Computed values

PBEsol run on Sc₃AlN₄ (No. 47) finished: bulk elastic modulus = 220 GPa
PBEsol run on rutile HfO2 (P42/mnm) finished: ΔE vs. anatase = 17.26 meV/atom
PW91 run on rhombohedral BFO (No. 161), uniaxially strained by +1.6% along [0001] (remark: not the ground state) finished: net spin moment = 0.77 μB/atom; vs observed: BiFeO3 (perovskite): saturation moment per atom = 0.01 μB (in a saturating field, 5 K, weak ferromagnetism of canted antiferromagnet, epitaxial film, SQUID magnetometry)
PBE run on MgHgSe₁₀ (No. 12) finished: density of states within about 0.4 eV of the Fermi energy = 0.225 states/eV per atom
LDA run on Ga₂TeSe (No. 187), under biaxial strain of -2.4% in the (0001) plane finished: calculated bandgap energy = 0.42 eV; vs observed: GaTe0.5Se0.5 (alloy, monoclinic, C2/m): band gap = 1.8 eV (nanostructure, photoluminescence)
MACE-MPA-0 (machine-learned potential) run on VMnZn6 (P4/mmm) finished: volume per atom = 14.2 Å3/atom
PBE0@PBE run on InAlN₂ (No. 156) finished: calculated Eg^dir = 2.391 eV; vs observed: Al0.5In0.5N (alloy, wurtzite, P63mc): optical gap = 2.56 eV (film, sputtered on sapphire, degenerate n-type 10^20-10^21 cm-3, Burstein-Moss shifted)
r2SCAN run on Ba2PbTiO6 (Fm-3m), at 5 GPa (remark: doubtful) finished: calculated bandgap energy = 2.17 eV
GW (G₀W₀@PBE) run on GeSi₇ (No. 215), uniaxially strained by -2% along [111] finished: calculated bandgap energy = 0.66 eV
MACE-MPA-0 (machine-learned potential) run on CaIn₂SbP (No. 186) finished: E_f = -0.48 eV atom⁻¹
HSE06 run on RhBi2 (P21/c) finished: calculated bandgap energy = 0.00 eV; vs observed: RhBi2 (phase not stated): band gap = 0 eV (a metal, no gap)
PBE run on ZrTiSi₂ (No. 31), under biaxial strain of -1% in the (010) plane finished: volume per atom = 16.2 Å3/atom
PBE run on Pt₂Ni₂GeSi₃ (No. 6), uniaxially strained by +0.75% along [100] finished: density of states within about 0.2 eV of the Fermi energy = 0.261 states/eV per atom, elastic strain energy = 0.399 meV/atom, tension-positive uniaxial stress = 1.384 GPa
PBEsol run on Ca₂ZrTiO₆ (No. 225) finished: E_f = -3.22 eV atom⁻¹
WC run on AlSn (P63/mmc) finished: density of states within about 0.2 eV of the Fermi energy = 0.451 states/eV per atom, Fermi-surface average of vF = 10.70 10⁵ m/s
PBEsol run on rutile TiO2 (P42/mnm), +3% shear strain between [100] and [001] (remark: doubtful) finished: min. optical phonon freq. at Γ (imag. as negative) = 32.34 cm^-1
MACE-MPA-0 (machine-learned potential) run on B2 cobalt aluminide, uniaxially strained by +1% along [111] finished: volume per atom = 11.6 Å3/atom
SevenNet-0 (machine-learned potential) run on CsCl-type nickel beryllide finished: volume per atom = 8.8 Å3/atom
PBEsol run on Cr₃GaP (No. 221) finished: bulk elastic modulus = 115 GPa
revPBE+D3 run on CaCdCl₄, 2D slab, uniaxial strain εyy = +3%, y in-plane and ⊥ shortest lattice vector finished: ionization potential = 8.11 eV
WC run on AuSbV₂O₇ (No. 5) (remark: doubtful: it includes the strain energy of another functional's geometry) finished: E_f = -1.73 eV atom⁻¹
MACE-MPA-0 (machine-learned potential) run on Mg₃CdCu₄O₈ (No. 6) (remark: without LO-TO splitting) finished: maximum zone-center phonon frequency (no LO-TO splitting) = 516 cm^-1
LDA run on Pb₂MgIrO₆ (No. 225) finished: density of states within about 0.2 eV of the Fermi energy = 0.518 states/eV per atom
SevenNet-l3i5 (machine-learned potential) run on Sc12MnCoTe4 (P-62m) finished: volume per atom = 21.9 Å3/atom
LDA run on HfSiO₄ (hafnium orthosilicate) (No. 51) finished: calculated Eg^dir = 4.568 eV
rev-vdW-DF2 run on GeSn3O4 (Cm) finished: crystal density = 5.975 g/cm^3, mean nearest-neighbor separation = 2.073 Å, unit-cell edge length a = 4.962 Å, b lattice parameter = 4.682 Å, lattice parameter c = 11.80 Å, lattice parameter β (conventional cell) = 92.34 °
PBEsol run on Na₂TaNO₆ (No. 155) finished: volume per atom = 14.4 Å3/atom
PBE run on MgCo₇O₈ (No. 156), uniaxially strained by -0.75% along [0001] (remark: not the ground state) finished: unit-cell edge length a = 3.247 Å, lattice parameter c = 20.70 Å, crystal density = 4.963 g/cm^3, mean nearest-neighbor separation = 1.964 Å, shortest Co–X distance (X in the first shell) = 1.955 Å, longest Co–X distance (X = first-shell neighbor) = 1.995 Å
r2SCAN run on W₅Mo₂ (No. 139), under biaxial strain of +2.4% in the (001) plane finished: density of states within about 0.2 eV of the Fermi energy = 0.480 states/eV per atom
GFN1-xTB (tight binding) run on face-centered cubic tungsten (remark: doubtful: the cell is unstable against strain in DFT) finished: G_Hill = 25.99 GPa, Young's modulus E in the Hill approximation = 75.68 GPa, stiffness matrix element C11 = 289.4 GPa, stiffness matrix element C12 = 285.6 GPa, stiffness matrix element C44 = 77.61 GPa; vs observed: W (Im-3m): shear modulus = 150 GPa (approximate); W (bcc, Im-3m): Young's modulus = 411 GPa
LDA run on A15 V₃Al finished: calculated bandgap energy = 0.00 eV; vs observed: band gap = 0 eV (A15, a metal, no gap)
SevenNet-l3i5 (machine-learned potential) run on Zn₄SSe₃ (No. 123) finished: volume per atom = 18.8 Å3/atom